DFT results

Within r2SCAN, ZnIn2TiO6 in R3 is found to have a hole Frohlich coupling of 3.28, a hole polaron binding of 227 meV and a hole polaron mass of 4.1 m_e. Mn at the Mg position in SrMg2As2 in P-3m1 (Δμ at the growth limit of lowest defect ΔHf) was studied in r²SCAN+rVV10 with HSE06 band edges (remark: further charges may be stable), where its formation energy with Fermi level in mid gap equals 0.19 eV. Within r²SCAN+U, EuZr(BO3)2 in R-3 is found to have a Curie temperature of 0.59 K, a mean field temperature of 0.82 K, a Curie Weiss temperature of 0.82 K, a magnon bandwidth of 0.087 meV, a spin wave stiffness of 0.25 meV Å² and an exchange stiffness of 0.01 pJ/m. Within HSE06 + SOC, electrons in the conduction band of Cu2MoTe4 in I-42m is found to have a Seebeck coefficient at 300 K (doping 1e+18 per cm³) of -543 μV/K, a Seebeck coefficient at 300 K (doping 1e+19 per cm³) of -350 μV/K, a Seebeck coefficient at 300 K (doping 1e+20 per cm³) of -186 μV/K and a Seebeck coefficient at 300 K (doping 1e+21 per cm³) of -83 μV/K. Within r²SCAN + SOC, VRh2Pt6 in C2/m is found to have an orbital moments (spins along b, Rh) of 0.022 μB, an orbital moments (spins along [1 0 0.84], V) of 0.035 μB and an orbital moments (spins along [1 0 0.84], Rh) of 0.013 μB. V3CrRh in C2/m was studied in r²SCAN + SOC, where its magnetic anisotropy constant equals 0.096 MJ/m³ and its magnetic anisotropy energy equals 0.0098 meV per magnetic atom. C22H10Br2F4 in P-1 was studied in r²SCAN+rVV10 shifted to the HSE06 gap, where its Abbe number equals 7.7. Within r²SCAN+U, TlV4O10 in P-1 is found to have a formation energy of -2.23 eV per atom. Within r2SCAN, Ca6ON2F3 in C2/m is found to have a mean electron effective mass of 1.10 electron masses. CaVF6 in P-1 was studied in r²SCAN+U, where its rms displacement along one axis at 0 K (Ca) equals 0.054 Å, its rms displacement along one axis at 0 K (V) equals 0.045 Å and its rms displacement along one axis at 0 K (F) equals 0.075 Å. Within r²SCAN + SOC, WFe3Ir4 in C2/m is found to have an orbital moments (spins along [0.29 0 1], W) of -0.025 μB and an orbital moments (spins along [1 0 0.20], W) of 0.000 μB. Within r2SCAN, Ag2HgSF2 in Cmcm is found to have a field gradient Vzz (Hg) of -54.5 ×10²¹ V/m², a field gradient's asymmetry (Hg) of 0.17, a quadrupole coupling size (Hg) of 510 MHz and a highest NQR line (Hg) of 256 MHz. When LaSb (Fm-3m) is measured, the formation enthalpy is -261.1 kJ/mol (300 K, direct-reaction isoperibol calorimetry). Within revTPSS, rock-salt LaSb in Fm-3m is found to have a formation energy of -1.32 eV per atom. C2/m Ni3Sn4(100) on F-43m ZnS(100) was studied in r²SCAN+rVV10 (remark: this method failed a lab check: work of separation), where its work of separation equals 1.10 J/m². Holes in the valence band of Zr2FePdBi2 in I-42d was studied in HSE06 + SOC, where its highest power factor over relaxation time (300 K) equals 18 ×10¹⁰ W/(m K² s), its highest power factor over relaxation time (600 K) equals 50 ×10¹⁰ W/(m K² s) and its highest power factor over relaxation time (900 K) equals 69 ×10¹⁰ W/(m K² s). Within r2SCAN, Ba6PtAgAu2 in R3 is found to have a field gradient Vzz (Pt) of -0.58 ×10²¹ V/m² and a field gradient's asymmetry (Pt) of 0.00. BiP4O12 in C2/c was studied in r2SCAN, where its nearest neighbours (P–O) equals 1.48 Å and its nearest neighbours (Bi–O) equals 2.31 Å. An interstitial B atom in amorphous niobium-oxygen (28.6 at.% Nb and 71.4 at.% O) (avg. over sites) was studied in HSE06 (remark: this method missed its lab check; a learned potential made the glass; only 1 of 6 sites gave a value), where its vertical level above valence band (charge +1 to +2) equals 2.54 eV and its vertical level below conduction band (charge +1 to +2) equals 1.76 eV. Al at the Hf position in NaHf2(AsO4)3 in R-3c (Δμ at the growth limit of lowest defect ΔHf) was studied in r²SCAN with HSE06 band edges (remark: further charges may be stable), where its formation energy with Fermi level in mid gap equals 0.55 eV. Cu2ZnGeSe2S2 in Fmm2 was studied in HSE06 + SOC, where its undoped Seebeck coefficient (a, 600 K) equals -99 μV/K, its undoped Seebeck coefficient (a, 900 K) equals -64 μV/K, its undoped Seebeck coefficient (b, 600 K) equals -932 μV/K, its undoped Seebeck coefficient (b, 900 K) equals -616 μV/K, its undoped Seebeck coefficient (c, 600 K) equals -604 μV/K and its undoped Seebeck coefficient (c, 900 K) equals -373 μV/K. Co(O2)F2 in P2/c was studied in r²SCAN+U+rVV10 shifted to the HSE06 gap, where its electronic permittivity equals 2.20 and its birefringence at 589 nm equals 0.087. BaBiAsO6 in P312 was studied in r2SCAN, where its rms displacement along one axis at 298 K (Ba) equals 0.096 Å, its rms displacement along one axis at 298 K (Bi) equals 0.074 Å, its rms displacement along one axis at 298 K (As) equals 0.074 Å and its rms displacement along one axis at 298 K (O) equals 0.097 Å. Within r2SCAN, ordered CuIn0.5Al0.5Se2 in I-42m is found to have a hole polaron mass of 0.74 m_e. CuInSnSe4 in I-4 was studied in r²SCAN+rVV10 and r²SCAN, where its hole polaron mass equals 0.70 m_e. Within HSE06 + SOC, holes in the valence band of BZT (Ba3ZnTa2O9) is found to have a Seebeck coefficient at 900 K (doping 1e+18 per cm³) of 862 μV/K, a Seebeck coefficient at 900 K (doping 1e+19 per cm³) of 664 μV/K, a Seebeck coefficient at 900 K (doping 1e+20 per cm³) of 465 μV/K and a Seebeck coefficient at 900 K (doping 1e+21 per cm³) of 267 μV/K. Within HSE06, a random substitutional alloy of CdSiAsP in I-42d is found to have a calculated gap bowing of 0.25 eV. Within r²SCAN shifted to the HSE06 gap, KPtPaS3 in Cmcm is found to have a direct absorption at 589 nm of 8.9 per μm. A native In interstitial in CaIn2O4 in Fd-3m (Δμ at the growth limit of lowest defect ΔHf) was studied in r²SCAN with HSE06 band edges, where its formation energy with Fermi level in mid gap equals -0.18 eV. CdInSbSe in R3m was studied in r²SCAN+rVV10, where its rms displacement along one axis at 298 K (Cd) equals 0.149 Å, its rms displacement along one axis at 298 K (In) equals 0.141 Å, its rms displacement along one axis at 298 K (Sb) equals 0.133 Å and its rms displacement along one axis at 298 K (Se) equals 0.128 Å. Within r²SCAN with HSE06 band edges, Ni at the Hf position in orthorhombic-I HfO2 in Pbca (Δμ at the growth limit of lowest defect ΔHf) (remark: further charges may be stable) is found to have a formation energy with Fermi level in mid gap of 0.51 eV. Within r2SCAN, Sr6TaO8 in Fm-3m is found to have an energy above hull of 61 meV/atom, a cohesive energy of 5.76 eV/atom and a formation energy with spin-orbit coupling of -2.997 eV/atom. ordered Ge0.3125Si0.6875 in P1 was studied in r²SCAN + SOC (remark: The undoped crystal's own electrons and holes change the coefficient by 10 μV/K or more up to 10¹⁹ per cm³ at 900 K, and the second set's often at heavier doping and lower temperature too. Those values hang on the gap, and on giving electrons and holes the same relaxation time. r2SCAN usually makes a gap too narrow. HSE06 gives these bands a gap of 1.03 eV), where its undoped Seebeck coefficient (best conducting, 600 K) equals -35 μV/K, its undoped Seebeck coefficient (best conducting, 900 K) equals -9 μV/K and its undoped Seebeck coefficient (third, 900 K) equals 36 μV/K.